Computed values

Li2SrSe2 [P-3m1] by DFT-PBEsol => calculated electronic band gap 2.84 eV
CuNiSn [P4/nmm] by hybrid DFT (HSE06) => calculated electronic band gap 0.00 eV
CdIn2GeSbAs3 [Cm], -1.5% [010] uniaxial strain by DFT (r2SCAN) => calculated electronic band gap 0.00 eV
RbTlO [R3m] by DFT (LDA) => calculated electronic band gap 1.19 eV
B2NP [P3m1], (10-10) biaxial strain, ε = +1% by hybrid DFT (HSE06) => calculated electronic band gap 1.05 eV
VWIr2 [Cmmm] by HISS+SOC => calculated electronic band gap 0.00 eV
zinc-blende AlAs, (110) biaxial strain, ε = +1.5% by WC => calculated electronic band gap 1.25 eV; vs expt.: unstrained AlAs (F-43m): band gap 2.16 eV (298 K)
Cr7Ge [Pm-3], (001) biaxial strain, ε = +1% by hybrid DFT (HSE06) => calculated electronic band gap 0.00 eV
BeTe [P-3m1] by r2SCAN+rVV10 => calculated electronic band gap 2.23 eV; vs expt.: BeTe (F-43m): band gap 2.8 eV (indirect)
WMoGeSi3 [Amm2] by HSEsol => calculated electronic band gap 0.00 eV
Ra2MgCaSe4 [P2/m], using the Ba2MgCaSe4 cell parameters by hybrid DFT (HSE06) => calculated electronic band gap 2.55 eV
BaCdSn2Te4 [P2/m] by DFT (r2SCAN) => calculated electronic band gap 0.00 eV
Cu2ZnIn2Se5 [Cm] by DFT-PBEsol => calculated electronic band gap 0.00 eV
MgBe2SeS2 [Cc], +2.4% uniaxial strain along [001], other dimensions held by PBE0-1/3+SOC => calculated electronic band gap 5.08 eV
Sc2PbSb [R-3m] by hybrid DFT (HSE06) => calculated electronic band gap 0.00 eV
Zn6S2Te3Se [P1] by hybrid DFT (HSE06) => calculated electronic band gap 2.22 eV
In4AlAsP4 [R3m] by hybrid DFT (HSE06) => calculated electronic band gap 1.28 eV
Co2Al2Si [P-3m1], +1% [0001] uniaxial strain by vdW-DF3-opt2 => calculated electronic band gap 0.00 eV
Cd2SeS [P3m1], SL with (m, n) = (3, 3) by hybrid DFT (HSE06) => calculated electronic band gap 1.64 eV
Fr2AsOCl4F [I4mm], -0.8% [001] uniaxial strain by hybrid DFT (HSE06) => calculated electronic band gap 3.56 eV
InAl2N3 [P-3m1], +3% [1-100] uniaxial strain by B3LYP => calculated electronic band gap 3.93 eV
KNaMg2P2 [P4mm] by hybrid DFT (HSE06) => calculated electronic band gap 2.23 eV
Hf2ZnCu [P4/mmm] by hybrid DFT (HSE06) => calculated electronic band gap 0.00 eV
K2MgGeO4 [I-4] by r2SCAN+D3(BJ)-ATM => calculated electronic band gap 4.44 eV
Ag2ZnSnS3Se [Cm] by GW (G0W0@HSE06) => calculated electronic band gap 1.41 eV
WMoGe4 [Cmmm] by hybrid DFT (HSE06) => calculated electronic band gap 0.00 eV
zinc-blende CdTe [F-43m], (111) biaxial strain, ε = +1% by hybrid DFT (HSE06) => calculated electronic band gap 1.43 eV; vs expt.: unstrained CdTe (F-43m): band gap 1.56 eV (0 K)
chalcopyrite BeGeN2, +2.4% biaxial strain parallel to (001), zero out-of-plane strain by HSE03 => calculated electronic band gap 4.15 eV; vs expt.: unstrained BeGeN2 (Pmc21): band gap 4.9 eV (powder, diffuse reflectance)
LiSrP [P-6m2] by CAM-B3LYP => calculated electronic band gap 4.11 eV
Heusler TiFe2Sn [Fm-3m], +1.8% shear strain between [001] and [110] by hybrid DFT (HSE06) => calculated electronic band gap 1.53 eV
In2GaP2Sb [I-4m2], pressurized to 0.5 GPa by DFT (r2SCAN) => calculated electronic band gap 0.44 eV
Y3Zn2CdIn6 [C2/m], +2% [010] uniaxial strain by r2SCAN+D3(BJ)-ATM => calculated electronic band gap 0.00 eV